InVO₄ [I4₁/amd]
functional: PBE
remark: without LO-TO splitting
highest optical phonon frequency at Γ: 879 cm⁻¹
experiment: InVO4 (Cmcm): highest zone-centre phonon = 918 cm⁻¹ (Raman)

CoNiCu [Fmm2]
functional: optB88-vdW
magnetic moment per atom: 0.70 Bohr magnetons per atom

Pt₄GeSi₃ [Pm]
functional: SevenNet-l3i5 (machine-learned potential)
remark: without LO-TO splitting
highest optical phonon frequency at Γ: 376 cm⁻¹

2H-SiC [P6₃mc]
functional: LDA
remark: doubtful: it includes the strain energy of another functional's geometry
total-energy difference E − E_P3m1: 4.73 meV/atom

Cd₂SnZnO₄ [Pmm2]
functional: r2SCAN
calculated direct gap Eg,dir: 1.817 eV

TiW₃ [Ama2]
functional: PET-MAD-S 1.6 (machine-learned potential)
volume: 16.2 A^3/atom

C₂Si₃ [Imm2]
functional: PET-OMAD-S (machine-learned potential)
enthalpy of formation: 0.27 eV/atom

MoO₃, nanosheet
functional: r²SCAN+rVV10
calculated band gap: 2.21 eV

GeSb2SeTe3, sheet
functional: WC
remark: doubtful
ionization potential (IP): 5.01 eV

MgBe2As2 [P-3m1], on the lattice of MgBe2P2
functional: PBEsol+D3
remark: doubtful
elastic stiffness constant C44: 32.32 GPa
Poisson's ratio νH in the Hill approximation: 0.310
longitudinal wave velocity of the polycrystalline aggregate: 6.641 km s⁻¹
S-wave velocity of the polycrystalline material: 3.482 km s⁻¹
elastic Debye temperature θD: 483.6 K

GeSc2SeTe3 [Imm2], -1.5% uniaxial strain along [001]
functional: PBEsol
remark: doubtful: the gap is so narrow that the bands may be crossed or inverted
calculated band gap: 0.10 eV

mitrofanovite Pt₃Te₄ [R3̄m], (0001) biaxial strain, ε = -0.8%
functional: PBE+D3(BJ)
density of electronic states g(E) within roughly 0.2 eV on either side of the Fermi level: 0.324 states/eV per atom
energy difference ΔE with respect to the unstrained lattice: 1.485 meV/atom
direction-averaged in-plane stress σip (positive for tension): -1.323 GPa

WMo [Cmmm], (100) biaxial strain, ε = -2%
functional: r2SCAN
remark: doubtful: it includes the strain energy of another functional's geometry
energy difference ΔE with respect to the unstrained lattice: 38.25 meV/atom

BaSi₂ [P6/mmm]
functional: PBE
volume: 25.6 A^3/atom
experiment: volume = 26.87 Å³/atom (diffraction)

Co₂ZrSi₂ [I4/mmm], (110) biaxial strain, ε = -2%
functional: PBE
density of electronic states g(E) within roughly 0.2 eV on either side of the Fermi level: 0.541 states/eV per atom
energy difference ΔE with respect to the unstrained lattice: 14.16 meV/atom
direction-averaged in-plane stress σip (positive for tension): -8.531 GPa

MgZnO₂ [P3m1], +3% strain along [0001], no Poisson relaxation
functional: revPBE
calculated direct gap Eg,dir: 1.785 eV
experiment: MgZnO2 (alloy, P63mc): band gap = 4.5 eV (film)

GaAlO₃ [R3c], (0001) biaxial strain, ε = -0.5%
functional: HSE06@PBE
calculated band gap: 6.09 eV
experiment: GaAlO3 (alloy, R-3c): band gap = 6.45 eV (film, XPS energy-loss onset)

Sr2ZrRuO6 [P4/mmm]
functional: PBEsol
remark: not the ground state
density of electronic states g(E) within roughly 0.2 eV on either side of the Fermi level: 0.399 states/eV per atom
spin polarisation near the Fermi level: 11.41 %

PtSSe, sheet
functional: PBE
remark: doubtful
CBM depth below vacuum: 4.84 eV

zinc blende AlN
functional: LDA
Hill-averaged shear modulus GH: 123.8 GPa
isotropic Young's modulus in the Voigt–Reuss–Hill (VRH) scheme: 310.7 GPa
elastic stiffness constant C11: 300.5 GPa
elastic stiffness constant C12: 166.7 GPa
elastic stiffness constant C44: 186.7 GPa
experiment: AlN (P63mc): shear modulus = 130 GPa (polycrystal, ultrasonic), Young's modulus = 340 GPa (ceramic, 98% AlN)

TlNaI₂ [P4/mmm]
functional: PBEsol
hole effective mass (harmonic mean over directions): 0.567 m₀

RhAuPb₄ [I422]
functional: PBE
density of electronic states g(E) within roughly 0.2 eV on either side of the Fermi level: 0.537 states/eV per atom

Sr₂RuNbO₆ [P4/mmm]
functional: HSE06
maximum local spin moment: 0.897 Bohr magnetons

Pb₂TiSnO₆ [P4/mmm]
functional: PBEsol
crystal density: 8.774 g/cm^3
average nearest-neighbor distance ⟨dNN⟩: 2.131 Å
lattice parameter a: 4.010 Å
lattice parameter c: 7.967 Å
mean Pb-site bond distance (CN = 12): 2.830 Å

auricupride (AuCu₃)
functional: PET-OMAD-S (machine-learned potential)
longitudinal wave velocity of the polycrystalline aggregate: 4.138 km s⁻¹
S-wave velocity of the polycrystalline material: 1.961 km s⁻¹
elastic Debye temperature θD: 281.0 K
experiment: Debye temperature = 285 K (ordered L1_2, calorimetric)

Sr₄Bi₂O [I4/mmm]
functional: LDA
incompressibility: 48 GPa

WMoSe₂Te₂ [P6̄m2], (0001) biaxial strain, ε = +0.75%
functional: rSCAN
remark: doubtful: the gap is so narrow that the bands may be inverted
electron effective mass m*: 0.64 m₀

Nowotny–Juza LiZnP
functional: PET-OMAD-S (machine-learned potential)
volume: 15.2 A^3/atom
experiment: volume = 16.08 Å³/atom (diffraction)

HfTe₂ [P3̄m1], at 8 GPa
functional: LDA (VWN)
density of electronic states g(E) within roughly 0.2 eV on either side of the Fermi level: 0.353 states/eV per atom
mean carrier speed at the Fermi energy: 6.472 10⁵ m/s

Ga₄Al₄P₇As [P3m1], +1% strain along [0001], no Poisson relaxation
functional: PBE+D3
electron effective mass m*: 0.32 m₀

Ga4TeSe3 [P3m1], +1% uniaxial strain along [0001]
functional: r²SCAN+D3(BJ)
hole effective mass (harmonic mean over directions): 0.240 m₀

BaSrZr₂O₆ [Imm2], at 20 GPa
functional: LDA
electron effective mass m*: 0.62 m₀